DFT results

## MgSn2 intermetallic [C2/m]
PBEsol results
density of states N(E) averaged over approximately EF ± 0.2 eV: 0.518 states/eV per atom
Fermi-surface average of vF: 10.55 10⁵ m/s
directionally averaged bare plasma frequency: 9.301 eV
mean ρ0 × λ over crystal directions: 7.601 10⁻¹⁶ Ω m²

## TiNbAl2 intermetallic [Fm-3m]
PBEsol results
Fermi-surface average of vF: 3.297 10⁵ m/s

## Pt2Ag3Au3 intermetallic [Fmmm]
LDA results
mean atomic volume: 15.9 Å³/atom

## Mg2PbGeAs4 [I-4]
mBJ+SOC results
hole effective mass (harmonic mean over directions): 0.228 m_e

## BaLaGa4 intermetallic [P6/mmm]
r2SCAN+D4 results
remark: doubtful: it includes the strain energy of another functional's geometry
E_form: -0.69 eV per atom

## indium aluminum antimonide InAl2Sb3 [Imm2]
r2SCAN results
a-axis length: 4.453 Å
b: 13.35 Å
lattice constant c: 6.298 Å
calculated density: 4.736 g/cc
mean NN distance: 2.695 Å

## vanadium niobium tantalum carbide VNb2TaC4 [Pmmm]
r2SCAN results
E_form: -0.64 eV per atom

## lanthanum aluminum sulfide LaAlS2 [P2_1/m]
TPSS results
E_form: -1.53 eV per atom

## osmium boride Os2B3 [P6_3/mmc]
r2SCAN results
incompressibility: 360 GPa
measured: bulk modulus 397 GPa (powder, synchrotron XRD in a diamond anvil cell to 358 GPa)

## B3P2Sb [Imm2], at 6 GPa
HSE06 results
theoretical smallest valence-to-conduction band gap at the same k-point: 1.382 eV

## cesium lutetium silver bromide Cs2LuAgBr6 [Fm-3m]
HSE06+BSE results
remark: doubtful
lowest direct exciton binding energy: 0.756 eV
refractive index at λ = 589 nm from the Bethe–Salpeter equation: 2.015

## GaN [P42/mnm]
DD-r2SCANH results
theoretical VBM–CBM gap: 3.55 eV
measured: GaN (hexagonal, P63mc): band gap 3.4 eV

## titanium germanide TiGe [P2_13]
PBEsol results
lowest Γ-point phonon frequency excluding acoustic modes (imaginary reported as negative): 62.45 cm-1

## SrPdSb [P-6m2]
MACE-MPA-0 (machine-learned potential) results
mean atomic volume: 27.3 Å³/atom

## RuSbAs [P2_1/c]
EV93 results
theoretical VBM–CBM gap: 0.00 eV

## TiW [P21/m]
r2SCAN results
mean atomic volume: 16.1 Å³/atom

## AlInZn2Pd2Ti2 [P-4m2]
PET-OMat-S (machine-learned potential) results
G_VRH: 33.79 GPa
E_Hill: 92.59 GPa
elastic stiffness constant C11: 193.8 GPa
elastic stiffness constant C12: 50.71 GPa
elastic stiffness constant C13: 111.4 GPa
elastic stiffness constant C33: 134.6 GPa

## Al2P2SeS5 [Cm]
HSE06+D3(BJ) results
E_form: -0.63 eV per atom

## Ti2Ta2Ru intermetallic [I4/mmm]
PBEsol results
incompressibility: 189 GPa

## Au2AsPSe8 [P1]
rVV10 results
mean atomic volume: 29.0 Å³/atom

## BaSrTiTe2Se2 [P21]
PET-OMat-S (machine-learned potential) results
remark: doubtful: the cell and its end members may not have kept one structure
alloy formation enthalpy from the P21/m parent compounds BaSrTiSe4 and BaSrTiTe4: 4.879 meV per atom

## magnesium lead sulfide Mg2Pb3S5 [R-3m], +1% uniaxial strain along [1-100]
MACE-MPA-0 (machine-learned potential) results
lowest Γ-point phonon frequency excluding acoustic modes (imaginary reported as negative): 32.65 cm-1

## BaSiTe3 [P-1]
MACE-MPA-0 (machine-learned potential) results
G_VRH: 5.57 GPa
E_Hill: 14.99 GPa
polycrystalline Poisson's ratio ν (Hill average): 0.345
aggregate compressional wave velocity VP: 2.199 km/s
vt (polycrystal): 1.071 km/s
elastic-constant Debye temperature TD: 107.0 K

## Zn3MgS2Se2 [P3m1]
PET-OMAD-S (machine-learned potential) results
lowest Γ-point phonon frequency excluding acoustic modes (imaginary reported as negative): 40.93 cm-1
average lattice thermal conductivity at room temperature: 10.76 W m-1 K-1
κ_lat ⊥ c at room temperature: 12.43 W m-1 K-1
c-axis component of the lattice thermal conductivity tensor at room temperature: 7.427 W m-1 K-1
isotropic average of the lattice thermal conductivity tensor at room temperature in the absence of isotopic disorder: 11.19 W m-1 K-1